DFT results

At the r²SCAN+rVV10 level, ordered W0.75Mo0.25Se2 [P-6m2] (biaxially strained by -2.4% in the (0001) plane) shows a V/N of 20 Å³ per atom. According to r²SCAN+D3(BJ), ordered TiS2Br1.5Cl0.5 [P1] has a density ρ of 3.540 g/cm³, a mean nearest-neighbour distance of 2.315 Å, a lattice parameter a of 6.490 Å, a b-axis lattice constant of 6.532 Å, a c of 6.948 Å and an average of the 8 shortest interatomic distances from the Ti site of 2.553 Å. According to HSE06, Zn2PdBa [R-3m] (biaxially strained by +3.6% in the (0001) plane) has a theoretical VBM–CBM gap of 0.0 eV. According to r2SCAN, Pb2Ru [I4/mcm] has a DOS within ~0.2 eV of EF of 0.803 states/eV per atom. At the r2SCAN level, PtMn3 [P63/mmc] (lattice parameters set to Mn3Pb values) shows a DOS within ~0.2 eV of EF of 0.755 states/eV per atom, a spin polarization around the Fermi energy of -53.77 % and a maximum local spin moment of 4.294 Bohr magnetons. In experiments on unstrained PtMn3 (cubic, Pm-3m), the ordered moment is 3 μB (for Mn, 77 K). At the r2SCAN level, TeO3 [R-3c] (-1.6% biaxial strain in the (10-10) plane) shows a c of 12.87 Å, a density ρ of 6.463 g/cm³, a mean nearest-neighbour distance of 1.906 Å, a minimum distance from Te to its nearest neighbors of 1.904 Å, a maximum first-shell bond length around tellurium of 1.914 Å and an ε⊥ (normal to the (10-10) plane) of 0.960 %. When unstrained TeO3 (R-3c) is measured, a = 4.908, c = 13.061 Å (diffraction) and the density is 5.07 g/cm³. According to GFN1-xTB (tight binding), 2H-WSe2 [P63/mmc] (at 4.5 GPa) has a V/N of 18 Å³ per atom. Experiment gives WSe2 (P63/mmc) at ambient pressure a volume of 20.26 Å³/atom (diffraction). According to PBEsol, MoPt4 [I4/m] (-0.5% biaxial strain in the (001) plane) has a V/N of 15 Å³ per atom. At the PBEsol level, NbCsNa2O4 [I-42m] shows a theoretical min. direct gap of 3.938 eV. According to RS-DDH, F [R-3m] (under 6 GPa) has a theoretical VBM–CBM gap of 8.5 eV. According to HSE06, MgAgAsO4 [Cmcm] has a lowest ω_opt(Γ) (< 0 if imaginary) of 54.20 cm⁻¹. According to LDA, K2AsBr5 [C2] (remark: doubtful) has an electron effective mass m* of 0.76 m0. At the BLYP level, NbNiCuIn [F-43m] shows an elastic modulus C44 of 65.11 GPa, a VRH Poisson's ratio of 0.373, a longitudinal wave velocity of the polycrystalline aggregate of 4.851 km s⁻¹, a polycrystalline transverse sound velocity of 2.182 km s⁻¹ and a θD from elastic constants of 292.0 K. According to r2SCAN, K3Lu3SeS5 [P31m] has a formation energy per atom of -2.1 eV per atom. According to HSE06, InAg2 [Cmcm] (biaxially strained by -1.5% in the (001) plane) has a DOS within ~0.2 eV of EF of 0.254 states/eV per atom, a ΔE vs. the undeformed cell of 2.581 meV per atom and a mean in-plane normal stress in the tension-positive convention of -1.576 GPa. According to GW (G₀W₀@r²SCAN), Pb2Cs2O3 [I213] has a theoretical VBM–CBM gap of 2.7 eV. At the CHGNet 0.3.0 (machine-learned potential) level, ordered Pd4Te0.5S0.5 [P-4] (biaxially strained by -1.6% in the (001) plane) shows a lowest ω_opt(Γ) (< 0 if imaginary) of 33.55 cm⁻¹. At the PBEsol level, PdPt6Ti [P4/mmm] (biaxially strained by -2% in the (001) plane) (remark: doubtful) shows a ΔE vs. the undeformed cell of 13.06 meV per atom. According to HSE06+BSE, rutile-type ZrO2 [P42/mnm] (+2% biaxial strain in the (001) plane) has a lowest direct exciton binding energy of 0.425 eV and a refractive index at λ = 589 nm from the Bethe–Salpeter equation of 2.269. In the lab, unstrained ZrO2 (phase not stated) shows a refractive index of 2.13. According to r2SCAN, CuPS [Pnma] has a DOS within ~0.4 eV of EF of 0.079 states/eV per atom. At the GW (G₀W₀@PBEsol) level, beta-cristobalite SiO2 [I-42d] (shear strain of +3% between the [110] and [001] directions) shows a theoretical min. direct gap of 8.804 eV. Measurements on unstrained SiO2 (P42/mnm) find an optical gap of 8.75 eV (single crystal, 290 K, optical absorption threshold). At the r²SCAN+D3(BJ) level, HRhTe2 [Pmn21] (remark: without LO-TO splitting) shows a top zone-centre optical mode of 2004 cm⁻¹. According to SevenNet-l3i5+D3(BJ) (machine-learned potential), Ba2CuNiO4 [C2/m] (-3% biaxial strain in the (001) plane, other dimensions held) (remark: without LO-TO splitting) has a top zone-centre optical mode of 601 cm⁻¹. At the LDA level, zinc-blende ZnSe (under uniaxial strain of +1.5% in the [110] direction) shows a theoretical min. direct gap of 0.973 eV. In experiments on unstrained ZnSe (F-43m), the band gap is 2.58 eV (298 K, direct). At the PET-OMat-S (machine-learned potential) level, VCs2I3F [Immm] (ε = +3% along [010], all other strain components zero) shows a lowest ω_opt(Γ) (< 0 if imaginary) of -34.84 cm⁻¹. According to LDA, BaS2 [Immm] has a V/N of 28 Å³ per atom. Experimentally, BaS2 (C2/c) has a volume of 29.04 Å³/atom (diffraction). According to HSE06, TaV2Mo5 [I4/mmm] (on the lattice of TaNb2Mo5) has a lowest ω_opt(Γ) (< 0 if imaginary) of 123.5 cm⁻¹. According to TPSS, hcp Ru (under uniaxial strain of +3% in the [0001] direction) has a DOS within ~0.2 eV of EF of 0.840 states/eV per atom and an avg. Fermi velocity vF of 6.354 10⁵ m/s. According to r2SCAN, wurtzite AlN [P63mc] (+0.5% uniaxial strain along [0001]) has a lowest ω_opt(Γ) (< 0 if imaginary) of 248.2 cm⁻¹, an average κL at 300 K of 322.8 W/m·K, a phonon thermal conductivity perpendicular to the c-axis at 300 K of 335.4 W/m·K, a lattice thermal conductivity parallel to c (300 K) of 297.6 W/m·K and an average lattice thermal conductivity of the isotopically pure crystal at 300 K of 323.2 W/m·K. Experimentally, unstrained AlN (P63mc) has a thermal conductivity of 180 W/(m K) (ceramic, sintered). Experimentally, unstrained AlN (wurtzite, P63mc) has a thermal conductivity of 180 W/(m K) (ceramic). At the PET-OMat-S (machine-learned potential) level, In2ScN3 [Imm2] (remark: without LO-TO splitting) shows a top zone-centre optical mode of 562 cm⁻¹. At the HSE06 level, MgPd5Al4 [P4/mmm] shows a DOS within ~0.2 eV of EF of 0.296 states/eV per atom. At the HSE06 level, WVNb2 [Fm-3m] shows a DOS within ~0.2 eV of EF of 1.048 states/eV per atom and an avg. Fermi velocity vF of 6.022 10⁵ m/s.